Simulation summary

- rock-salt scandium mononitride (Fm$\bar{3}$m), biaxial ε$_{∥}$ = +1.5%, (110) plane: OFR2 volume 11.6 Å3/atom [lab value: unstrained ScN (Fm-3m): volume 11.46 Å³/atom (diffraction)]
- Al1 In3 P4 (R3m), with the lattice vectors of In$_{3}$AlAs$_{4}$: GW (G0W0@r²SCAN) calculated energy gap 1.18 eV [lab value: Al1 In3 P4 (alloy, P63mc): band gap 2.05 eV (nanostructure, 300 K, cathodoluminescence)]
- Ag1 Au1 La1 Li1 (R3m), with the lattice vectors of LaPdAuAg: DFT (PBEsol) (remark: doubtful: two programs disagree under PBEsol) ρ × λ parallel to the c axis 22.86 10⁻¹⁶ Ω m²
- Al1 Cu2 Pt1 (F$\bar{4}$3m): vdW-DF3-opt1 (remark: without LO-TO splitting) highest phonon wavenumber at q = 0 (without LO–TO splitting) 283 cm⁻¹
- lithium orthotantalate (C2/m), biaxial ε$_{∥}$ = -3%, (001) plane: DFT (PBEsol) (remark: without LO-TO splitting) highest phonon wavenumber at q = 0 (without LO–TO splitting) 746 cm⁻¹
- Bi1 S3 Sc1 (P2$_{1}$/m): r²SCAN+rVV10 (remark: doubtful: it includes the strain energy of another functional's geometry) E$_{form}$ -1.35 eV/atom
- Cl4 Cs1 K1 Pd1 (Pmmm), biaxial ε$_{∥}$ = -1.5%, (001) plane: BEEF-vdW volume 34.9 Å3/atom
- Cd1 Pb2 Se4 Sn1 (R$\bar{3}$m): BEEF-vdW electron effective mass 0.14 m0
- Br2 Cd1 I2 Pb1 (C2/m), under +1.12% shear between [010] and [001]: PET-OMat-S+D3(BJ) (machine-learned potential) (remark: without LO-TO splitting) highest phonon wavenumber at q = 0 (without LO–TO splitting) 133 cm⁻¹
- As6 Cd1 Ge3 Mg1 Zn1 (P1): HSE06 hybrid DFT volume 24.3 Å3/atom
- Cd1 Hg1 S1 Se1 (Cc): DFT (PBEsol) volume 26.7 Å3/atom
- As2 F2 O6 Se1 (P$\bar{3}$): rVV10 electron effective mass 0.71 m0
- Ca1 Co2 Si2 (I4/mmm), under uniaxial strain of +3% in the [110] direction: MACE-MPA-0 (machine-learned potential) (remark: without LO-TO splitting) highest phonon wavenumber at q = 0 (without LO–TO splitting) 330 cm⁻¹
- Sc1 Ti2 Zn6 (P6/mmm), with the lattice vectors of ScZr$_{2}$Zn$_{6}$: LAK calculated energy gap 0.00 eV
- RbTaF3 (Pm-3m), -2.25% biaxial strain in the (001) plane, other dimensions held: DFT (PBEsol) (remark: without LO-TO splitting) highest phonon wavenumber at q = 0 (without LO–TO splitting) 508 cm⁻¹
- Cu1 S3 Si1 (Pmma): PBEsol+D3(BJ) (remark: doubtful: it includes the strain energy of another functional's geometry) E$_{form}$ -0.42 eV/atom
- Ni2B (I4/mcm), +2% biaxial strain in the (001) plane, other dimensions held: DFT (PBEsol) calculated energy gap 0.00 eV [lab value: unstrained Ni2B (I4/mcm): band gap 0 eV (metallic, no gap)]
- Ba3 Mg1 O4 (R$\bar{3}$c): rigid-ion Morse (force field) volume 18.9 Å3/atom
- Li2MgSnSe4 (I-4): DFT-LDA volume 24.4 Å3/atom
- Mo1 S1 Se3 Sn1 (P3m1), at 1.5 GPa: r2SCAN meta-GGA DOS near E$_{F}$ (about ±0.2 eV) 0.254 states/eV per atom
- CaIn2B2O7 (R32), at 2 GPa: TPSS calculated E$_{g}$^dir 2.738 eV
- Ag3 Ca2 (P$\bar{3}$m1): HSE06 hybrid DFT lowest zone-center optical phonon frequency (negative if imaginary) 59.26 cm⁻¹
- Ag1 Cu1 O4 Sr2 (C2/m): PBEsol+DMFT largest local d moment surviving at long times in the paramagnet 0.059 μB, max. d-shell μ$_{inst}$ 0.770 μB
- CuPN2 (I-42d), -1.2% uniaxial strain along [001]: HISS calculated E$_{g}$^dir 4.389 eV
- Al2 Ca1 Ge2 (P4/nmm): DFT (PBEsol) E$_{form}$ -0.27 eV/atom
- Ag1 Au2 In6 Ni3 (R$\bar{3}$), +4.5% biaxial (0001) strain at constant perpendicular cell length: r2SCAN meta-GGA lowest zone-center optical phonon frequency (negative if imaginary) 55.80 cm⁻¹
- silver zinc tin sulfide (I$\bar{4}$2m), biaxial ε$_{∥}$ = +0.5%, (001) plane: HSE06 hybrid DFT volume 23.3 Å3/atom
- C1 Ga1 Zr2 (R$\bar{3}$m): DFT (PBEsol) electron-phonon resistivity at 300 K 20.4 μΩ·cm
- C1 Ga2 O1 (R$\bar{3}$m): HSE06 hybrid DFT (remark: without LO-TO splitting) highest phonon wavenumber at q = 0 (without LO–TO splitting) 660 cm⁻¹
- Ag1 Ba2 Sr2 (P4/mmm): rMS-RPBEl volume 55.9 Å3/atom
- tantala (Pmmn), under uniaxial strain of +1.5% in the [010] direction: DFT (PBEsol) volume 13.9 Å3/atom [lab value: unstrained Ta2O5 (Pmmm): volume 12.73 Å³/atom (diffraction)]
- zinc-blende BeSe (F-43m), +2.4% biaxial strain in the (111) plane: DFT (PBEsol) calculated E$_{g}$^dir 3.807 eV [lab value: unstrained BeSe (zincblende, F-43m): smallest direct gap 5.5 eV (direct gap at zone centre)]